We ran r2SCAN meta-GGA on Rh₂CuTl₂Sn (Cmmm) and found that its total magnetic moment per atom is 0.0 μB/atom.
When PI3 (R3) is calculated with HSE06 hybrid DFT, the computed electronic band gap is 2.7 eV.
When Cs2SrGeO4 (P21/m) is calculated with HSE06 hybrid DFT, the computed electronic band gap is 5.0 eV.
We ran r2SCAN meta-GGA on BaHf₄Se₈ (R-3m) and found that its majority-minus-minority spin polarisation of the current is 0.0 %, its smallest principal plasma frequency is 0.69 eV, its maximum directional plasma frequency ωp,max is 3.40 eV, its resistivity scaling figure of merit ρ0 × λ is 33.6 10⁻¹⁶ Ω m², its minimum ρλ over the transport axes is 22.9 10⁻¹⁶ Ω m² and its worst-axis ρλ product is 486.3 10⁻¹⁶ Ω m².
When KYZn₂Sb₂ (P6₃/mmc) (temperature: 300) is calculated with Boltzmann equation in PET-MAD, on a structure that the potential relaxed and DFT didn't, the average phonon thermal conductivity at room temperature from Boltzmann transport with an ML potential is 2.68 W m-1 K-1, the lattice thermal conductivity along the most conductive direction at room temperature from the Boltzmann transport equation with a machine-learned potential is 3.48 W m-1 K-1, the smallest principal value of the MLIP-based BTE lattice thermal conductivity tensor at room temperature is 1.09 W m-1 K-1, the MLIP-based Boltzmann-transport lattice thermal conductivity anisotropy (highest/lowest direction) at room temperature is 3.19, the mean phonon thermal conductivity κph at room temperature for isotopically pure material (Boltzmann transport, machine-learned force field) is 2.72 W m-1 K-1 and the mean relative phonon linewidth at room temperature (BTE, machine-learning potential) is 1.4 %.
We ran HSE06 hybrid DFT on CaThAs2 (R-3m) and found that its computed electronic band gap is 0.7 eV.
When LiTmCu2O4 (P-1) is calculated with r2SCAN meta-GGA (remark: 4f levels left out), the computed electronic band gap is 1.3 eV.
When inverse perovskite Sr₃GeO (Pnma) is calculated with r2SCAN meta-GGA, the total magnetic moment per atom is 0.0 μB/atom.
When ScHf2Ru3Si3 (Amm2) is calculated with r²SCAN+rVV10, from the Fermi surface, the average Drude plasma frequency is 3.81 eV.
When Be₂B₂O₅ (I-42m) is calculated with r2SCAN meta-GGA, the V/N is 10 A^3/atom.
When ScCoC₂ (P4/nmm) is calculated with DFT (PBEsol), the bulk resistivity at room temperature is 12 μΩ·cm.
When KMg₂Zn₂As₃ (R-3m) is calculated with r2SCAN meta-GGA, the mass density is 3.93 g cm⁻³ and the E_coh per atom is 2.62 eV/atom.
We ran r2SCAN meta-GGA on LiAlSnS₄ (I-4) and found that its total magnetic moment per atom is 0.0 μB/atom.
When AgYTe₂ (P-42₁m) is calculated with r2SCAN meta-GGA, the E_form is -1.1 eV/atom.
We ran r²SCAN+rVV10 on Ta₃Te₂ (P4/nmm) and found that its E_form is -0.2 eV/atom.
When BeWN2 (R3m) is calculated with r2SCAN meta-GGA, the electron density-of-states effective mass is 3.07 m_0, the electron effective mass in the lightest direction is 0.65 m_0, the effective electron mass mn* in the direction of largest mass is 1.14 m_0, the splitting between the lowest and next conduction bands at the conduction band minimum is 0.99 eV, the density of states effective mass of holes mdh is 0.47 m_0 and the smallest principal effective mass of holes is 0.35 m_0.
We ran PBEsol, for the best-conducting or the mean polarisation on Cs₃PtAu₂ (P6₃/mmc) (wavelength: 1064, thickness: 10) and found that its Epl of the lowest plasmon mode (best-conducting or average polarization) is 4.47 eV and its threshold energy for interband transitions to give ε″ = 1 (most conductive or averaged polarisation) is 0.32 eV.
We ran DFT (PBE) on Li5RuRhSi3 (I-4m2) and found that its total magnetic moment per atom is 0.0 μB/atom.
When Li₃TaO₄ (lithium orthotantalate) (C2/m) is calculated with r2SCAN meta-GGA, the E_form is -2.7 eV/atom.
When CsAgI2 (I-4m2) (temperature: 300) is calculated with PET-MAD, anharmonic (SCPH), static frequency at 300 K (on a structure that the potential relaxed and DFT didn't), the static frequency of the lowest Γ-point optical phonon at room temperature from SCPH with a machine-learned potential is 35 1/cm.
We ran r²SCAN+rVV10 on TeO₂ (tellurium dioxide) (P2₁/c) and found that its computed direct gap Eg^dir is 3.63 eV. Experiment gives TeO2 (alpha-TeO2 (paratellurite), P41212) a smallest direct gap of 3.79 eV (powder, diffuse reflectance spectroscopy).
When SnTaNF₄ (P4) is calculated with r2SCAN meta-GGA, the V/N is 16 A^3/atom.
When Al₃BC₃ (P6₃/mmc) is calculated with HSE06 hybrid DFT, the computed electronic band gap is 2.6 eV.
We ran r²SCAN+rVV10 on SrCaGa₆ (I-4m2) and found that its V/N is 21 A^3/atom.